Simulation summary

trigonal CdHgSSe in P3m1
functional: PET-OMAD-S (machine-learned potential)
remark: without LO-TO splitting
highest-frequency Γ mode without LO–TO splitting: 255 cm^-1

alpha-magnesium dihydride
functional: PBEsol
remark: without LO-TO splitting
highest-frequency Γ mode without LO–TO splitting: 1472 cm^-1

monoclinic BaSbCl in Cc, uniaxially strained by +1.5% along [010]
functional: SevenNet-0+D3(BJ) (machine-learned potential)
remark: doubtful: it relaxed to a cell whose proportions differ from the given one's by over 8%; without LO-TO splitting
highest-frequency Γ mode without LO–TO splitting: 177 cm^-1

CsCl-type cobalt monoaluminide, +1% equibiaxial strain in (110), other strain components zero
functional: PET-MAD-S 1.6 (machine-learned potential)
remark: without LO-TO splitting
highest-frequency Γ mode without LO–TO splitting: 349 cm^-1

Mg2ZrTiO6 in R3
functional: SevenNet-0 (machine-learned potential)
remark: without LO-TO splitting
highest-frequency Γ mode without LO–TO splitting: 661 cm^-1

tetragonal AgAlTi$_{2}$O$_{6}$ in P4/mmm
functional: MACE-MPA-0 (machine-learned potential)
remark: without LO-TO splitting
highest-frequency Γ mode without LO–TO splitting: 847 cm^-1

cubic RuCoCuAl in F$\bar{4}$3m
functional: PBEsol
remark: without LO-TO splitting
highest-frequency Γ mode without LO–TO splitting: 338 cm^-1

alpha-titanium, +2.4% isotropic strain within the (0001) plane
functional: GFN1-xTB (tight binding)
remark: without LO-TO splitting
highest-frequency Γ mode without LO–TO splitting: 305 cm^-1

tetragonal Cu$_{6}$PbO$_{5}$ in I4mm
functional: MACE-MPA-0 (machine-learned potential)
remark: without LO-TO splitting
highest-frequency Γ mode without LO–TO splitting: 442 cm^-1

CaTiO3 in P4mm
functional: PBEsol
remark: without LO-TO splitting
highest-frequency Γ mode without LO–TO splitting: 658 cm^-1

tetragonal Sn$_{3}$C$_{2}$Ge in I$\bar{4}$m2
functional: PET-MAD-S 1.6 (machine-learned potential)
remark: without LO-TO splitting
highest-frequency Γ mode without LO–TO splitting: 684 cm^-1

cubic SiSn in Fm$\bar{3}$m, -1.5% isotropic strain within the (001) plane
functional: GFN1-xTB (tight binding)
remark: without LO-TO splitting
highest-frequency Γ mode without LO–TO splitting: 337 cm^-1

YbC6 in P63/mmc, -0.75% biaxial strain in the (0001) plane
functional: PET-OMat-S (machine-learned potential)
remark: without LO-TO splitting
highest-frequency Γ mode without LO–TO splitting: 1526 cm^-1
expt.: unstrained YbC6 (stage-1 graphite intercalation compound, P63/mmc): highest zone-centre phonon 1515 cm⁻¹ (300 K, micro-Raman)

WZ indium monophosphide
functional: PBEsol
remark: without LO-TO splitting
highest-frequency Γ mode without LO–TO splitting: 326 cm^-1
expt.: InP (zinc blende (B3), F-43m): highest zone-centre phonon 306.9 cm⁻¹ (confocal micro-Raman)

monoclinic MgZn$_{3}$O$_{4}$ in Cm, -1.2% isotropic strain within the (100) plane
functional: MACE-MPA-0 (machine-learned potential)
remark: without LO-TO splitting
highest-frequency Γ mode without LO–TO splitting: 522 cm^-1

cubic HgCdSb in F$\bar{4}$3m
functional: PBEsol
remark: without LO-TO splitting
highest-frequency Γ mode without LO–TO splitting: 97 cm^-1

c-sodium tetraselenophosphate
functional: PBEsol
remark: without LO-TO splitting
highest-frequency Γ mode without LO–TO splitting: 402 cm^-1

cubic RuSi$_{2}$ in Fm$\bar{3}$m
functional: PET-OMat-S (machine-learned potential)
remark: without LO-TO splitting
highest-frequency Γ mode without LO–TO splitting: 290 cm^-1

alpha-diplatinum silicide
functional: PET-OMAD-S (machine-learned potential)
remark: doubtful; without LO-TO splitting
highest-frequency Γ mode without LO–TO splitting: 328 cm^-1

Ga3AlAs4 in Amm2, +2.25% shear strain between [100] and [010]
functional: MACE-MPA-0 (machine-learned potential)
remark: without LO-TO splitting
highest-frequency Γ mode without LO–TO splitting: 332 cm^-1

cubic LiPtAuGa in F$\bar{4}$3m
functional: PET-OMAD-S (machine-learned potential)
remark: without LO-TO splitting
highest-frequency Γ mode without LO–TO splitting: 352 cm^-1

hexagonal Ge$_{2}$SiC in P$\bar{6}$m2
functional: r2SCAN+D3(BJ)
remark: without LO-TO splitting
highest-frequency Γ mode without LO–TO splitting: 507 cm^-1

Hf5Zr3N8 in Cm
functional: PET-OMAD-S (machine-learned potential)
remark: without LO-TO splitting
highest-frequency Γ mode without LO–TO splitting: 561 cm^-1

tetragonal PbSi$_{2}$ in I$\bar{4}$m2
functional: PBE
remark: without LO-TO splitting
highest-frequency Γ mode without LO–TO splitting: 397 cm^-1

rhombohedral double perovskite Ba$_{2}$BiTaO$_{6}$, -1.6% isotropic strain within the (0001) plane
functional: PBEsol
remark: without LO-TO splitting
highest-frequency Γ mode without LO–TO splitting: 780 cm^-1

tetragonal PtAl$_{2}$ (platinum dialuminide) in I4/mmm, -1% isotropic strain within the (001) plane
functional: EAM (force field)
remark: without LO-TO splitting
highest-frequency Γ mode without LO–TO splitting: 284 cm^-1

rhombohedral BiScO$_{3}$ (bismuth scandium oxide) in R$\bar{3}$c
functional: PBEsol
remark: without LO-TO splitting
highest-frequency Γ mode without LO–TO splitting: 673 cm^-1

trigonal PbZnSe$_{2}$ in P3m1
functional: rVV10
remark: without LO-TO splitting
highest-frequency Γ mode without LO–TO splitting: 189 cm^-1

monoclinic LuNbO$_{4}$ (lutetium orthoniobate) in P2$_{1}$
functional: SevenNet-l3i5 (machine-learned potential)
remark: without LO-TO splitting
highest-frequency Γ mode without LO–TO splitting: 742 cm^-1

GeP (germanium monophosphide), two-dimensional crystal, under an in-plane biaxial strain of +0.75%
functional: LDA
remark: without LO-TO splitting
highest-frequency Γ mode without LO–TO splitting: 374 cm^-1

tetragonal In$_{2}$AlP$_{2}$Sb in I$\bar{4}$m2, +1.5% equibiaxial strain in (001), other strain components zero
functional: PBE
remark: without LO-TO splitting
highest-frequency Γ mode without LO–TO splitting: 351 cm^-1

monoclinic In$_{4}$Ga$_{2}$PAs$_{5}$ in C2
functional: SevenNet-0 (machine-learned potential)
remark: without LO-TO splitting
highest-frequency Γ mode without LO–TO splitting: 299 cm^-1